Co2Ni2GeSi3 (space group Pm), -1.5% biaxial strain in the (100) plane; DFT-PBE; electronic density of states near the Fermi level (within about 0.2 eV): 0.342 states/eV per atom
tetragonal C1 Ge2 Si1 (space group P4̄m2), +1.5% uniaxial deformation along [100], cell otherwise fixed; SCAN; electronic density of states near the Fermi level (within about 0.2 eV): 0.054 states/eV per atom
cubic Li1 Mg1 Pd2 (space group Fm3̄m); DFT-PBE; electronic density of states near the Fermi level (within about 0.2 eV): 0.188 states/eV per atom; mean carrier speed at the Fermi energy: 10.70 10⁵ m/s; G_H: 34.68 GPa; E_Hill: 91.58 GPa; stiffness matrix element C11: 112.0 GPa; stiffness matrix element C12: 71.39 GPa
cubic Re1 Zn1 (space group Pm3̄m), fixed MnZn cell; DFT-PBEsol; electronic density of states near the Fermi level (within about 0.2 eV): 0.724 states/eV per atom; mean carrier speed at the Fermi energy: 6.315 10⁵ m/s
tetragonal Ag2 Ni1 Sn1 (space group P4/nmm); DFT (LDA); electronic density of states near the Fermi level (within about 0.2 eV): 0.444 states/eV per atom
trigonal C2 Si2 Sn1 Ti1 (space group P3m1), 8 GPa; DFT-PBEsol; electronic density of states near the Fermi level (within about 0.2 eV): 0.425 states/eV per atom; maximum local spin moment: 0.154 μB
CuCdInO3 (space group P3m1); DFT-PBEsol; electronic density of states near the Fermi level (within about 0.2 eV): 0.300 states/eV per atom
HfTi3Si3Ge (space group Pm); WC; electronic density of states near the Fermi level (within about 0.2 eV): 0.301 states/eV per atom
cubic Au1 Li2 Sb1 (space group F4̄3m), under uniaxial strain of +0.8% in the [111] direction; revPBE; electronic density of states near the Fermi level (within about 0.2 eV): 0.073 states/eV per atom
tetragonal F2 Fe2 O1 S2 Sr2 (space group I4/mmm); DFT-PBE; electronic density of states near the Fermi level (within about 0.2 eV): 0.402 states/eV per atom; maximum local spin moment: 3.389 μB [experiment: ordered moment 3.3 μB (for Fe, give or take 0.1, taking the structure to be a non-collinear two-k one, at 12 to 20 K, by neutron diffraction, on a powder)]
palladium; DFT-PBE; electronic density of states near the Fermi level (within about 0.2 eV): 2.241 states/eV per atom; mean carrier speed at the Fermi energy: 2.798 10⁵ m/s; G_H: 45.78 GPa; E_Hill: 126.2 GPa; Poisson's ratio (Voigt–Reuss–Hill average): 0.378; longitudinal sound speed in the polycrystalline material: 4.518 km s⁻¹ [experiment: shear modulus 50 GPa (fcc, 293 K), Young's modulus 121 GPa (fcc, 293 K, dynamic), Poisson's ratio 0.39 (fcc, 298 K, annealed), longitudinal speed of sound 4540 m/s, or 4.54 km/s (fcc, 293 K)]
Hf4CN3 (space group Cmmm), on the lattice of Ti4CN3; DFT (LDA); electronic density of states near the Fermi level (within about 0.2 eV): 0.203 states/eV per atom